DFT results

r2SCAN meta-GGA run on NiTbGe (space group No. 62) (remark: metallic, and in good metals electrons carry most of the heat) finished: electronic thermal conductivity κ_e at 300 K estimated using the Wiedemann-Franz law = 15 W/m·K, bulk modulus divided by modulus of rigidity = 1.81, longitudinal sound velocity = 4.61 km/s, shear-wave speed c_s = 2.60 km/s, average sound speed v_avg = 2.89 km/s, Debye temperature θ_D = 331 K, theoretical minimum κ_L = 0.80 W/m·K
r2SCAN meta-GGA run on Ga3AuNi4 (space group No. 123) (remark: metallic, and in good metals electrons carry most of the heat) finished: electronic thermal conductivity at 300 K from the Wiedemann–Franz law (PBEsol) = 44 W/m·K, bulk modulus divided by modulus of rigidity = 4.02, longitudinal sound velocity = 4.71 km/s, shear-wave speed c_s = 2.04 km/s, average sound speed v_avg = 2.30 km/s, Debye temperature θ_D = 296 K, theoretical minimum κ_L = 0.91 W/m·K
r2SCAN meta-GGA run on Pt4Na3Ge4 (space group No. 217) (remark: metallic, and in good metals electrons carry most of the heat) finished: electronic thermal conductivity κ_e at 300 K estimated using the Wiedemann-Franz law = 27 W/m·K, bulk modulus divided by modulus of rigidity = 3.24, longitudinal sound velocity = 4.01 km/s, shear-wave speed c_s = 1.87 km/s, average sound speed v_avg = 2.11 km/s, Debye temperature θ_D = 230 K, theoretical minimum κ_L = 0.58 W/m·K
r2SCAN meta-GGA run on NiAs-type AlP (remark: metallic, and in good metals electrons carry most of the heat) finished: electronic thermal conductivity κ_e at 300 K estimated using the Wiedemann-Franz law = 21 W/m·K, bulk modulus divided by modulus of rigidity = 2.00, longitudinal sound velocity = 7.94 km/s, shear-wave speed c_s = 4.35 km/s, average sound speed v_avg = 4.85 km/s, Debye temperature θ_D = 573 K, theoretical minimum κ_L = 1.5 W/m·K [lab value: AlP (F-43m): Debye temperature 687 K (300 K)]
r2SCAN meta-GGA run on Ni2HoSi2 (space group No. 139) (remark: metallic, and in good metals electrons carry most of the heat) finished: electronic thermal conductivity κ_e at 300 K estimated using the Wiedemann-Franz law = 44 W/m·K, bulk modulus divided by modulus of rigidity = 1.92, longitudinal sound velocity = 5.74 km/s, shear-wave speed c_s = 3.18 km/s, average sound speed v_avg = 3.54 km/s, Debye temperature θ_D = 432 K, theoretical minimum κ_L = 1.1 W/m·K
r2SCAN meta-GGA run on CuPt2Hf (space group No. 139) (remark: metallic, and in good metals electrons carry most of the heat) finished: electronic thermal conductivity κ_e at 300 K estimated using the Wiedemann-Franz law = 77 W/m·K, bulk modulus divided by modulus of rigidity = 2.60, longitudinal sound velocity = 4.39 km/s, shear-wave speed c_s = 2.21 km/s, average sound speed v_avg = 2.48 km/s, Debye temperature θ_D = 297 K, theoretical minimum κ_L = 0.79 W/m·K
r2SCAN meta-GGA run on AlPtNiLa (space group No. 160) (remark: metallic, and in good metals electrons carry most of the heat) finished: electronic thermal conductivity κ_e at 300 K estimated using the Wiedemann-Franz law = 35 W/m·K, bulk modulus divided by modulus of rigidity = 3.07, longitudinal sound velocity = 3.98 km/s, shear-wave speed c_s = 1.89 km/s, average sound speed v_avg = 2.13 km/s, Debye temperature θ_D = 234 K, theoretical minimum κ_L = 0.59 W/m·K
r2SCAN meta-GGA run on Zn2Ni6N (space group No. 123) (remark: metallic, and in good metals electrons carry most of the heat) finished: electronic thermal conductivity at 300 K from the Wiedemann–Franz law (PBEsol) = 14 W/m·K, bulk modulus divided by modulus of rigidity = 2.56, longitudinal sound velocity = 5.92 km/s, shear-wave speed c_s = 3.00 km/s, average sound speed v_avg = 3.37 km/s, Debye temperature θ_D = 456 K, theoretical minimum κ_L = 1.4 W/m·K
r2SCAN meta-GGA run on IrRuMoW (space group No. 47) (remark: metallic, and in good metals electrons carry most of the heat) finished: electronic thermal conductivity κ_e at 300 K estimated using the Wiedemann-Franz law = 67 W/m·K, bulk modulus divided by modulus of rigidity = 2.03, longitudinal sound velocity = 5.81 km/s, shear-wave speed c_s = 3.17 km/s, average sound speed v_avg = 3.53 km/s, Debye temperature θ_D = 429 K, theoretical minimum κ_L = 1.1 W/m·K
r2SCAN meta-GGA run on Ti5HfN6 (space group No. 12) (remark: metallic, and in good metals electrons carry most of the heat) finished: electronic thermal conductivity κ_e at 300 K estimated using the Wiedemann-Franz law = 32 W/m·K, bulk modulus divided by modulus of rigidity = 1.55, longitudinal sound velocity = 8.72 km/s, shear-wave speed c_s = 5.14 km/s, average sound speed v_avg = 5.70 km/s, Debye temperature θ_D = 790 K, theoretical minimum κ_L = 2.3 W/m·K
r2SCAN meta-GGA run on Cu3Pt2 (space group No. 12) (remark: metallic, and in good metals electrons carry most of the heat) finished: electronic thermal conductivity κ_e at 300 K estimated using the Wiedemann-Franz law = 100 W/m·K, bulk modulus divided by modulus of rigidity = 3.69, longitudinal sound velocity = 4.34 km/s, shear-wave speed c_s = 1.94 km/s, average sound speed v_avg = 2.19 km/s, Debye temperature θ_D = 276 K, theoretical minimum κ_L = 0.82 W/m·K
r2SCAN meta-GGA run on Al2Ga2Ca (space group No. 139) (remark: metallic, and in good metals electrons carry most of the heat) finished: electronic thermal conductivity κ_e at 300 K estimated using the Wiedemann-Franz law = 30 W/m·K, bulk modulus divided by modulus of rigidity = 1.87, longitudinal sound velocity = 5.37 km/s, shear-wave speed c_s = 3.00 km/s, average sound speed v_avg = 3.34 km/s, Debye temperature θ_D = 368 K, theoretical minimum κ_L = 0.87 W/m·K
r2SCAN meta-GGA run on Pt3CaP (space group No. 129) (remark: metallic, and in good metals electrons carry most of the heat) finished: electronic thermal conductivity κ_e at 300 K estimated using the Wiedemann-Franz law = 10 W/m·K, bulk modulus divided by modulus of rigidity = 2.50, longitudinal sound velocity = 4.36 km/s, shear-wave speed c_s = 2.23 km/s, average sound speed v_avg = 2.50 km/s, Debye temperature θ_D = 286 K, theoretical minimum κ_L = 0.72 W/m·K
r2SCAN meta-GGA run on Sn2PdRhBa (space group No. 129) (remark: metallic, and in good metals electrons carry most of the heat) finished: electronic thermal conductivity κ_e at 300 K estimated using the Wiedemann-Franz law = 29 W/m·K, bulk modulus divided by modulus of rigidity = 2.57, longitudinal sound velocity = 3.85 km/s, shear-wave speed c_s = 1.95 km/s, average sound speed v_avg = 2.19 km/s, Debye temperature θ_D = 226 K, theoretical minimum κ_L = 0.52 W/m·K
r2SCAN meta-GGA run on Cu2Mg2SrGe2 (space group No. 166) (remark: metallic, and in good metals electrons carry most of the heat) finished: electronic thermal conductivity κ_e at 300 K estimated using the Wiedemann-Franz law = 39 W/m·K, bulk modulus divided by modulus of rigidity = 1.38, longitudinal sound velocity = 4.99 km/s, shear-wave speed c_s = 3.03 km/s, average sound speed v_avg = 3.35 km/s, Debye temperature θ_D = 370 K, theoretical minimum κ_L = 0.85 W/m·K
r2SCAN+rVV10 run on Cr2AgTe4 (space group No. 227) (remark: metallic, and in good metals electrons carry most of the heat) finished: electronic thermal conductivity at 300 K from the Wiedemann–Franz law (PBEsol) = 12 W/m·K, bulk modulus divided by modulus of rigidity = 4.79, longitudinal sound velocity = 3.42 km/s, shear-wave speed c_s = 1.38 km/s, average sound speed v_avg = 1.57 km/s, Debye temperature θ_D = 156 K, theoretical minimum κ_L = 0.39 W/m·K
r2SCAN+rVV10 run on Ta5Se2 (space group No. 139) (remark: metallic, and in good metals electrons carry most of the heat) finished: r²SCAN Wiedemann-Franz electronic thermal conductivity κ_el at 300 K = 12 W/m·K, bulk modulus divided by modulus of rigidity = 1.91, longitudinal sound velocity = 3.36 km/s, shear-wave speed c_s = 1.87 km/s, average sound speed v_avg = 2.08 km/s, Debye temperature θ_D = 233 K, theoretical minimum κ_L = 0.56 W/m·K
r2SCAN meta-GGA run on Co2EuSi2 (space group No. 139) (remark: metallic, and in good metals electrons carry most of the heat) finished: electronic thermal conductivity at 300 K from the Wiedemann–Franz law (PBEsol) = 56 W/m·K, bulk modulus divided by modulus of rigidity = 1.28, longitudinal sound velocity = 5.69 km/s, shear-wave speed c_s = 3.52 km/s, average sound speed v_avg = 3.88 km/s, Debye temperature θ_D = 466 K, theoretical minimum κ_L = 1.2 W/m·K [lab value: Debye temperature 332 K (single crystal, calorimetric, low-temperature specific heat)]
r2SCAN meta-GGA run on Rh4Mn (space group No. 87) (remark: metallic, and in good metals electrons carry most of the heat) finished: electronic thermal conductivity at 300 K from the Wiedemann–Franz law (PBEsol) = 31 W/m·K, bulk modulus divided by modulus of rigidity = 1.85, longitudinal sound velocity = 5.91 km/s, shear-wave speed c_s = 3.31 km/s, average sound speed v_avg = 3.68 km/s, Debye temperature θ_D = 458 K, theoretical minimum κ_L = 1.2 W/m·K
r2SCAN meta-GGA run on L10 FeNi (space group P4/mmm) (remark: metallic, and in good metals electrons carry most of the heat) finished: electronic thermal conductivity at 300 K from the Wiedemann–Franz law (PBEsol) = 270 W/m·K, bulk modulus divided by modulus of rigidity = 2.35, longitudinal sound velocity = 6.00 km/s, shear-wave speed c_s = 3.13 km/s, average sound speed v_avg = 3.50 km/s, Debye temperature θ_D = 466 K, theoretical minimum κ_L = 1.4 W/m·K [lab value: FeNi (alloy, Fm-3m): Debye temperature 419 K (from elastic constants, from low-temperature single-crystal elastic constants)]
r2SCAN meta-GGA run on Pd5YSi (space group No. 123) (remark: metallic, and in good metals electrons carry most of the heat) finished: electronic thermal conductivity κ_e at 300 K estimated using the Wiedemann-Franz law = 120 W/m·K, bulk modulus divided by modulus of rigidity = 2.57, longitudinal sound velocity = 4.98 km/s, shear-wave speed c_s = 2.52 km/s, average sound speed v_avg = 2.83 km/s, Debye temperature θ_D = 332 K, theoretical minimum κ_L = 0.87 W/m·K
r2SCAN meta-GGA run on GaNi5S (space group No. 123) (remark: metallic, and in good metals electrons carry most of the heat) finished: electronic thermal conductivity κ_e at 300 K estimated using the Wiedemann-Franz law = 23 W/m·K, bulk modulus divided by modulus of rigidity = 2.63, longitudinal sound velocity = 5.94 km/s, shear-wave speed c_s = 2.98 km/s, average sound speed v_avg = 3.35 km/s, Debye temperature θ_D = 444 K, theoretical minimum κ_L = 1.3 W/m·K
r2SCAN meta-GGA run on Hf6C5 (space group C2/m) (remark: metallic, and in good metals electrons carry most of the heat) finished: electronic thermal conductivity κ_e at 300 K estimated using the Wiedemann-Franz law = 43 W/m·K, bulk modulus divided by modulus of rigidity = 1.26, longitudinal sound velocity = 5.86 km/s, shear-wave speed c_s = 3.64 km/s, average sound speed v_avg = 4.01 km/s, Debye temperature θ_D = 500 K, theoretical minimum κ_L = 1.3 W/m·K
r2SCAN meta-GGA run on Ag2In (space group Cmcm) (remark: metallic, and in good metals electrons carry most of the heat) finished: electronic thermal conductivity κ_e at 300 K estimated using the Wiedemann-Franz law = 120 W/m·K, bulk modulus divided by modulus of rigidity = 3.11, longitudinal sound velocity = 3.53 km/s, shear-wave speed c_s = 1.68 km/s, average sound speed v_avg = 1.88 km/s, Debye temperature θ_D = 211 K, theoretical minimum κ_L = 0.54 W/m·K